Computed values

Compound  Symmetry  System  experimental value  Method  Remark  Result
MoNi₃Cu₄  P-4m2, no. 115  on the lattice of CoNi3Cu4  -  DFT (r2SCAN)  -  DOS within ~0.2 eV of EF 1.078 states/eV per atom
MgMnMo₂O₈  P2, no. 3  -  -  DFT (r2SCAN)  -  total magnetic moment per atom 0.4 Bohr magnetons per atom
Cu3As2O8  P-1  -  Cu3As2O8 (P21/c): volume 11.37 Å³/atom (diffraction)  MACE-MPA-0 (machine-learned potential)  not the ground state  atomic volume 13 Å^3/atom
Pt3Ag7  C2/m  +1.5% biaxial strain in the (001) plane  -  DFT (r2SCAN)  -  unit cell dimension a 14.77 Å; b lattice parameter 4.119 Å; cell length c 5.652 Å; density 13.29 g/cm3; average nearest-neighbor distance 2.817 Å; shortest bond length from Pt to its first coordination sphere 2.805 Å
W₃CoNi₄  P4/mmm, no. 123  -  -  SCAN  -  DOS within ~0.2 eV of EF 0.735 states/eV per atom; spin polarization near the Fermi level -20.31 %; max. atomic spin moment ms 1.863 μ_B
TiWS3Se  P3m1  on the lattice of NbWS3Se  -  r²SCAN+D3(BJ)  -  incompressibility 50 GPa
Mn4CoAl5  P4/mmm  -  -  DFT (r2SCAN)  -  total magnetic moment per atom 1.0 Bohr magnetons per atom
Cs₂Hg₂Te₃  C2/m, no. 12  -  -  hybrid DFT (HSE06)  -  calculated band gap 0.9 eV
Sr4Ru2CoNiSi4  Aem2  -  -  DFT (r2SCAN)  -  ΔHf -0.6 eV atom⁻¹
TiGeO₄  I-4, no. 82  on the lattice of SiGeO4  -  DFT-PBEsol  doubtful: the pseudopotential, basis or grid may have caused an error  R at 589 nm 10.04 %; real part of the complex refractive index at 589 nm 1.928
NiCuIn₂Bi₄  P3m1, no. 156  -  -  DFT-PBEsol  -  DOS within ~0.2 eV of EF 0.609 states/eV per atom
C₃H₃BrN₂S₃  P2₁/m, no. 11  -  -  rVV10  -  atomic volume 16 Å^3/atom
wurtzite indium(III) phosphide  P6₃mc, no. 186  -  InP (P63mc): hole mass 0.25 m_e (nanostructure, in the basal plane, magneto-photoluminescence up to 29 T)  OFR2  -  harmonic average of the effective mass of holes over crystal directions 0.178 mₑ
WMo₂NbO₈  P2/m, no. 10  on the lattice of WMo2VO8  -  DFT-PBEsol  -  DOS within ~0.4 eV of EF 0.404 states/eV per atom
Ba₂Pt₂Pd₂Sb₃  I-4m2, no. 119  -  -  OFR2  -  ΔHf -0.8 eV atom⁻¹
Cd₂BiSbO₆  R-3, no. 148  -  -  hybrid DFT (HSE06)  -  calculated direct band gap 3.883 eV; median of the optical transition energies 8.182 eV